{"compound": "MoTaNbC3", "space_group": "I4mm", "method": "DFT-r2SCAN", "formation energy [eV/atom]": -0.5}
{"compound": "NbCo2Ga", "space_group": "P4/mmm, no. 123", "method": "MACE-MPA-0 (machine-learned potential)", "remark": "without LO-TO splitting", "highest zone-center phonon frequency [cm-1]": 216}
{"compound": "MgZnSSe", "space_group": "Pmm2", "system": "+1.6% biaxial strain in the (010) plane", "method": "DFT-PBEsol", "volume [Å³/atom]": 23}
{"compound": "CsCl-type ZrOs", "method": "DFT-PBEsol", "remark": "without LO-TO splitting", "highest zone-center phonon frequency [cm-1]": 187}
{"compound": "TiMo", "space_group": "Cmmm, no. 65", "method": "DFT-r2SCAN", "volume [Å³/atom]": 16}
{"compound": "NbRuPtCu", "space_group": "P4mm, no. 99", "method": "DFT-PBEsol", "bulk modulus [GPa]": 245}
{"compound": "PtCoO2", "space_group": "R-3m", "system": "+3% biaxial strain in the (0001) plane", "method": "DFT-PBEsol", "remark": "doubtful", "density of states within about 0.2 eV of the Fermi level [states/eV per atom]": 0.133, "Drude plasma energy (along c) [eV]": 0.036, "resistivity times mean free path, ρλ (mean over directions) [10⁻¹⁶ Ω m²]": 22.56, "resistivity times mean free path, ρλ (along c) [10⁻¹⁶ Ω m²]": 348400}
{"compound": "Li2AuSn", "space_group": "F-43m, no. 216", "method": "DFT-PBEsol", "bulk modulus [GPa]": 66}
{"compound": "1T-LiTiS2", "space_group": "P-3m1, no. 164", "method": "DFT-r2SCAN", "density of states within about 0.2 eV of the Fermi level [states/eV per atom]": 0.536, "mean Fermi velocity [10⁵ m/s]": 3.577, "Drude plasma energy (mean over directions) [eV]": 3.724, "Drude plasma energy (in the basal plane) [eV]": 4.424, "Drude plasma energy (along c) [eV]": 1.572, "resistivity times mean free path, ρλ (mean over directions) [10⁻¹⁶ Ω m²]": 14.71}
{"compound": "Sc2GaN3", "space_group": "I4/mmm, no. 139", "method": "DFT-PBE", "calculated smallest direct gap [eV]": 0.453}
{"compound": "alpha-B", "space_group": "R-3m", "system": "-1% biaxial strain in the (0001) plane", "method": "DFT-PBEsol", "calculated band gap [eV]": 1.1, "measured": "unstrained B (phase not stated): band gap 1.5 eV (300 K)"}
{"compound": "zinc-blende ZnSe", "space_group": "F-43m, no. 216", "method": "GW (G0W0@PBEsol)", "calculated band gap [eV]": 2.3, "measured": "band gap 2.8 eV (cubic)"}
{"compound": "wurtzite CdS", "space_group": "P63mc, no. 186", "system": "under 4.5 GPa", "method": "Stillinger-Weber (force field)", "volume [Å³/atom]": 23, "measured": "CdS (P63mc) at ambient pressure: volume 25.12 Å³/atom (diffraction)"}
{"compound": "ε-Ti2N", "method": "DFT-PBEsol", "remark": "without LO-TO splitting", "highest zone-center phonon frequency [cm-1]": 658}
{"compound": "NbP", "space_group": "P-6m2, no. 187", "method": "DFT-PBE", "calculated band gap [eV]": 0.0, "measured": "NbP (I41md): band gap 0 eV (a metal, no gap)"}
{"compound": "Cu", "space_group": "Fm-3m", "system": "+1.5% biaxial strain in the (001) plane", "method": "RPBE", "resistivity times mean free path, ρλ (in the basal plane) [10⁻¹⁶ Ω m²]": 6.929, "resistivity times mean free path, ρλ (along c) [10⁻¹⁶ Ω m²]": 7.033, "energy relative to the unstrained cell [meV/atom]": 0.692, "mean in-plane stress, positive in tension [GPa]": 0.923}
{"compound": "beta-Ga2O3", "space_group": "C2/m", "method": "DFT-r2SCAN", "calculated smallest direct gap [eV]": 2.956, "measured": "smallest direct gap 4.9 eV (β, ARPES)"}
{"compound": "Cd2ZnTe3", "space_group": "I-4m2", "method": "DFT (LDA)", "calculated smallest direct gap [eV]": 0.871}
{"compound": "TiTaNbC3", "space_group": "I4mm", "method": "PET-OMat-S (machine-learned potential)", "shear modulus (Hill average) [GPa]": 178.1, "Young's modulus (Hill average) [GPa]": 441.2, "elastic constant C11 [GPa]": 514.6, "elastic constant C12 [GPa]": 203.6, "elastic constant C13 [GPa]": 130.1, "elastic constant C33 [GPa]": 575.3}
{"compound": "TiNbN2", "space_group": "P-6m2, no. 187", "method": "PET-OMat-S (machine-learned potential)", "volume [Å³/atom]": 10}
{"compound": "TaRe", "space_group": "P4/nmm, no. 129", "method": "WC", "density of states within about 0.2 eV of the Fermi level [states/eV per atom]": 0.648, "mean Fermi velocity [10⁵ m/s]": 3.923}
{"compound": "TiTaC2", "space_group": "P4/mmm, no. 123", "system": "constrained to the ZrTaC2 lattice", "method": "DFT (LDA)", "calculated band gap [eV]": 0.0}
{"compound": "CuPd", "space_group": "Pm-3m", "system": "on the lattice of BePd", "method": "DFT-PBEsol", "remark": "doubtful", "density of states within about 0.2 eV of the Fermi level [states/eV per atom]": 0.645}
{"compound": "AuCu3-type ScPd3", "method": "MACE-MPA-0 (machine-learned potential)", "volume [Å³/atom]": 16, "measured": "volume 15.63 Å³/atom (diffraction)"}
{"compound": "L12 MgAg3", "method": "PET-OMat-S (machine-learned potential)", "volume [Å³/atom]": 18, "measured": "volume 17.34 Å³/atom (diffraction)"}
{"compound": "Na", "space_group": "Im-3m", "system": "+0.5% biaxial strain in the (110) plane", "method": "rVV10", "density of states within about 0.2 eV of the Fermi level [states/eV per atom]": 0.443, "mean Fermi velocity [10⁵ m/s]": 10.90, "Drude plasma energy (mean over directions) [eV]": 6.154, "resistivity times mean free path, ρλ (mean over directions) [10⁻¹⁶ Ω m²]": 13.64, "measured": "unstrained Na (Im-3m): plasma energy 5.7 eV (Drude fit to optical data)"}
{"compound": "rock-salt MgS", "space_group": "Fm-3m", "system": "+2% uniaxial strain along [001]", "method": "revPBE+D3(BJ)", "volume [Å³/atom]": 17, "measured": "unstrained MgS (Fm-3m): volume 17.61 Å³/atom (diffraction)"}
{"compound": "SnSi3O8", "space_group": "Immm", "method": "DFT (LDA)", "mean electron effective mass [m_e]": 0.38}
{"compound": "YAl2Si2", "space_group": "P-3m1, no. 164", "method": "DFT-PBEsol", "phonon-limited resistivity at 300 K [μΩ cm]": 14}
{"compound": "antifluorite Na2Te", "system": "under 4.5 GPa", "method": "PET-OMAD-S (machine-learned potential)", "volume [Å³/atom]": 27, "measured": "Na2Te (Fm-3m) at ambient pressure: volume 32.60 Å³/atom (diffraction)"}
{"compound": "AuCu3-type YIn3", "space_group": "Pm-3m, no. 221", "method": "DFT-PBE", "volume [Å³/atom]": 25, "measured": "volume 24.33 Å³/atom (diffraction)"}
{"compound": "MgZnO2", "space_group": "P-6m2", "system": "-3% biaxial strain in the (0001) plane", "method": "DFT-PBEsol", "elastic constant C13 [GPa]": 101.2, "elastic constant C33 [GPa]": 187.8, "elastic constant C44 [GPa]": 77.82, "energy relative to the unstrained cell [meV/atom]": 18.44, "mean in-plane stress, positive in tension [GPa]": -8.934, "Poisson's ratio (Hill average)": 0.366}